| Compound | Space group | System | measured | Functional | Result |
|---|---|---|---|---|---|
| ScGaSeS2 | P-3m1 | - | - | r2SCAN+rVV10 | total magnetic moment per atom 0.0 μ_B/atom |
| Si: the Si(001) surface with 3 P and 3 H added, and 2 Si removed, structure bd3f89 | - | - | - | r2SCAN | energy difference ΔE with respect to the starting configuration -3.67 eV |
| mercury titanium oxide (Hg2TiO4) | Fddd | - | - | r2SCAN+rVV10 | mass per unit volume 8.06 g/cm^3; energy above the lowest-energy combination of other phases 76 meV/atom; cohesion energy 4.17 eV atom⁻¹ |
| TlCdAsS3 | C2/m | - | - | r2SCAN+rVV10 | total magnetic moment per atom 0.0 μ_B/atom |
| TiNbNiSi2 | Cm | - | - | r2SCAN | V/N 14 Å³/atom |
| SmPdAl | P-62m | - | - | r2SCAN | mass per unit volume 7.65 g/cm^3; energy above the lowest-energy combination of other phases 7 meV/atom; density of states at the Fermi energy 0.62 per eV per atom |
| hexagonal Nb5Si3 | - | - | - | two-component LDA | positron bulk lifetime τb 155 ps |
| yttrium molybdenum silicide (Y3Mo2Si3) | P63/mcm | - | - | r2SCAN | mass per unit volume 5.87 g/cm^3; energy above the lowest-energy combination of other phases 151 meV/atom; cohesion energy 5.23 eV atom⁻¹; density of states at the Fermi energy 0.50 per eV per atom |
| InP with 25% GaP, doped with 10^19.25 cm⁻³ Zn, grown at 725 °C with anion share 0.7 | - | - | - | VASP (PBEsol with hybrid band edges) | log10 of the free hole concentration p in cm⁻³ 18.48; acceptor binding energy 0.0368 eV; base-10 logarithm of the compensating charge per cubic centimeter 18.79; supersaturation of the dopant 0.197 eV |
| AlPO4 (AFI) at T = 370 K and p = 5 bar | - | - | - | PBE-D3(BJ) | lattice energy relative to the quartz form 9.24 kJ/mol per T |
| crystal of SnSe grown at anion share 1 and a temperature of 450 °C, with lithium doping of 10^19.6 per cm³ | - | - | - | HSE (33% exact exchange) defect energies in mass action | log10 of the free hole concentration p in cm⁻³ 19.61; base-10 logarithm of the compensating charge per cubic centimeter 15.45; supersaturation of the dopant 0.160 eV |
| intermetallic Ti3Nb2Sn3 | P63/mcm | - | - | r2SCAN | total magnetic moment per atom 0.0 μ_B/atom |
| intermetallic LaNi2Sn2 | P4/nmm | - | - | r2SCAN+rVV10 | total magnetic moment per atom 0.0 μ_B/atom |
| −2%-strained AlGaIn2Sb4 | - | - | - | golden rule with model ε(q) on k·p from HSE with spin-orbit coupling, exact exchange interpolated by composition | log₁₀ C_eeh (direct) -28.06 cm⁶/s |
| (001) intermetallic NaTh4Co4 surface | Pmmn | spin-restricted | - | r2SCAN+rVV10 | surface energy 0.3 J/m² |
| aminogermane [(CH3)2N]2GeH2 at a temperature of 140 °C | - | - | - | B3LYP-D3(BJ) saddle energies with OrbMol vibrations in transition-state theory and a hole-coating simulation | log10 of the saturation exposure for the hole, in Pa·s 2.46 |
| BiSCl | P21/m | - | BiSCl (Pnma): formation enthalpy = -207.5 kJ/mol (powder, 298 K, decomposition pressure measurements) | r2SCAN+rVV10 | formation energy from the elements -0.8 eV atom⁻¹ |
| Li2RaBaH6 | P63/mmc | - | - | HSE06 | theoretical electronic band gap 3.8 eV |
| Bi(IO3)2Cl | C2 | - | - | vdW-DF3-opt2 | energy above the lowest-energy combination of other phases 20 meV/atom |
| K3BN2 | P21/c | - | - | HSE06 | theoretical smallest direct band-gap energy Eg,dir 2.77 eV |
| indium ejected from its lattice site in InAs under an applied strain of +0.7% | - | - | - | PBEsol Born-Oppenheimer dynamics with relativistic knock-on kinematics | threshold electron energy for displacement 292 keV |
| Ti2ZnN MAX phase | - | compare: structure | - | PBEsol against the same structure | relative energy ΔE_PBEsol referenced to the lower-energy structure reported for the trial 42 meV/atom |
| intermetallic UAu2Sn | I4/mmm | - | - | r2SCAN | formation energy from the elements -0.4 eV atom⁻¹ |
| OV⁰ defect with three cap-site Ge atoms in cubic SiC strained by (+0.3%, +0.3%, +1.2%) | - | - | - | ΔSCF r2SCAN | zero-phonon line 1.110 eV |
| molybdenum nickel silicide (MoNiSi) | Pnma | (210) slab | - | learned potential, on a structure that it relaxed and DFT didn't | MLIP adsorption energy E_ads of C at the MLIP-relaxed geometry 2.17 eV; MLIP adsorption energy E_ads of O at the MLIP-relaxed geometry -0.82 eV; carbon adsorption energy minus oxygen adsorption energy with structures relaxed and evaluated by a machine-learning potential 3.00 eV |
| barium copper sulfide (BaCu5S4) | I-4m2 | - | - | r2SCAN | V/N 17 Å³/atom |
| calcium iodide (CaI2) | P-3m1 | (0001) slab | - | r2SCAN+rVV10 | surface energy 0.1 J/m² |
| cesium aluminum tungsten oxide (CsAlW2O8) | P-3m1 | - | - | DD-r2SCANH with spin-orbit coupling | offset of the lowest direct gap above the band gap computed with DD-r²SCANH 0.00 eV |
| Sr4AsCl5 | Immm | - | - | HSE06 | theoretical electronic band gap 2.5 eV |
| potassium manganese oxide (KMnO4) | I-42m | - | KMnO4 (Pnma): formation enthalpy = -813 kJ/mol (298 K) | r2SCAN | formation energy from the elements -1.5 eV atom⁻¹ |
| delafossite CuScO2 | R-3m | - | - | NEVPT2 | Cr³⁺ ⁴T2 band energy 2.09 eV; energy of the ⁴T1(F) ligand-field band of trivalent chromium 3.10 eV |
| orthorhombic LiInSe2 | - | - | - | r2SCAN | formation energy from the elements -1.1 eV atom⁻¹ |